Q: What does DFT (LDA) give for Ag5In [No. 25]?
A: The atomic volume is 17.0 Å^3/atom.

Q: What does SevenNet-l3i5 (machine-learned potential) give for RuCo2NiSi8 [No. 123]?
A: The atomic volume is 13.5 Å^3/atom.

Q: What does revPBE give for TiNbC2 [No. 123]?
A: The atomic volume is 10.9 Å^3/atom.

Q: What does DFT (LDA) give for Y2NF2Br [No. 187] (at 4.5 GPa)?
A: The atomic volume is 16.1 Å^3/atom.

Q: What does DFT (PBE) give for Ga2Cu [P4/mmm]?
A: The atomic volume is 17.2 Å^3/atom.
As measured, it has a volume of 15.59 Å³/atom (diffraction).

Task: estimate the SevenNet-l3i5 (machine-learned potential) result for ScGaO3 [No. 161].
Answer: atomic volume 11.0 Å^3/atom

Task: estimate the PBE+D3(BJ) result for W3TaSe6Te2 [Pmm2].
Answer: atomic volume 21.4 Å^3/atom

Q: What does DFT (PBE) give for SnC [P63mc]?
A: The atomic volume is 16.4 Å^3/atom.

Q: What does PBE+D3(BJ) give for Sb2Se3 [No. 62] (-3% uniaxial strain along [001])?
A: The atomic volume is 26.1 Å^3/atom.
Measurements on unstrained Sb2Se3 (Pnma) find a volume of 26.92 Å³/atom (diffraction).

Q: What does DFT (PBEsol) give for ordered ZnGa0.5In1.5O4 [No. 166]?
A: The atomic volume is 12.1 Å^3/atom.

Q: What does PET-MAD-S 1.6 (machine-learned potential) give for ordered AgTa0.5Nb0.5O3 [No. 146] (+3.6% biaxial strain in the (0001) plane)?
A: The atomic volume is 12.6 Å^3/atom.

Task: estimate the DFT (LDA) result for HgIn2Te4 [No. 5].
Answer: atomic volume 33.8 Å^3/atom
Measurements on HgIn2Te4 (I-4) find a volume of 33.81 Å³/atom (diffraction).

Task: estimate the SevenNet-0 (machine-learned potential) result for KTiZr2O6 [No. 38].
Answer: atomic volume 14.5 Å^3/atom

Q: What does Stillinger-Weber (force field) give for ordered Cd0.5Hg0.5S [No. 160]?
A: The atomic volume is 25.0 Å^3/atom.

Task: estimate the MACE-MPA-0+D3(BJ) (machine-learned potential) result for MgLaScO4 [No. 107] (at 2 GPa).
Answer: atomic volume 12.1 Å^3/atom

Q: What does rev-vdW-DF2 give for AlBN2 [No. 187]?
A: The atomic volume is 12.4 Å^3/atom.

Q: What does CHGNet 0.3.0 (machine-learned potential) give for BeVMn [No. 40]?
A: The atomic volume is 10.7 Å^3/atom.

Task: estimate the DFT (PBEsol) result for Cr2Te3 [R-3].
Answer: atomic volume 22.8 Å^3/atom
In the lab, Cr2Te3 (P-31c) shows a volume of 24.27 Å³/atom (diffraction).

Q: What does DFT (PBEsol) give for HgBe7Te8 [No. 6]?
A: The atomic volume is 23.5 Å^3/atom.

Q: What does DFT (PBEsol) give for La2ZnVO6 [P4/mmm]?
A: The atomic volume is 11.7 Å^3/atom.

Q: What does PET-MAD-S 1.6 (machine-learned potential) give for C15 YIr2 [No. 227] (+1% biaxial strain in the (001) plane)?
A: The atomic volume is 18.1 Å^3/atom.
As measured, unstrained YIr2 (Fd-3m) has a volume of 17.75 Å³/atom (diffraction).

Task: estimate the DFT (PBEsol) result for Fe3CoMn3 [No. 8] (remark: doubtful).
Answer: atomic volume 10.0 Å^3/atom

Q: What does SevenNet-0 (machine-learned potential) give for CoRuSi4 [No. 123]?
A: The atomic volume is 13.9 Å^3/atom.

Q: What does DFT (PBEsol) give for Nb2MnB2 [No. 127] (no spin)?
A: The atomic volume is 11.0 Å^3/atom.

Task: estimate the rigid-ion Morse (force field) result for LiFeSnO4 [No. 119].
Answer: atomic volume 10.6 Å^3/atom

Q: What does SevenNet-0 (machine-learned potential) give for ordered Ga0.75Al0.25N [No. 6] (Pm order with 42% unlike pairs)?
A: The atomic volume is 11.4 Å^3/atom.

Task: estimate the EAM (force field) result for AlNi [No. 166] (remark: doubtful: it relaxed to a cell whose proportions differ from the given one's by over 8%).
Answer: atomic volume 13.8 Å^3/atom
Experimentally, AlNi (Pm-3m) has a volume of 11.96 Å³/atom (diffraction).

Q: What does DFT (PBEsol) give for ordered Hf0.2Zr0.8Se2 [No. 166]?
A: The atomic volume is 21.1 Å^3/atom.

Q: What does DFT (PBEsol) give for Hf2Zr3C5 [R-3m] (-1% uniaxial strain along [1-100])?
A: The atomic volume is 12.5 Å^3/atom.

Task: estimate the DFT (PBEsol) result for rock-salt InN [Fm-3m] (+1.5% biaxial strain in the (001) plane).
Answer: atomic volume 12.8 Å^3/atom
Experimentally, unstrained InN (P63mc) has a volume of 15.39 Å³/atom (diffraction).

Q: What does DFT (PBEsol) give for B2 FeCo [Pm-3m]?
A: The atomic volume is 11.1 Å^3/atom.
In the lab, FeCo (Pm-3m) shows a volume of 11.66 Å³/atom (diffraction).

Task: estimate the PET-OMAD-S+D3(BJ) (machine-learned potential) result for ordered Bi2S0.5Se0.5Te2 [No. 12] (at 4 GPa).
Answer: atomic volume 27.3 Å^3/atom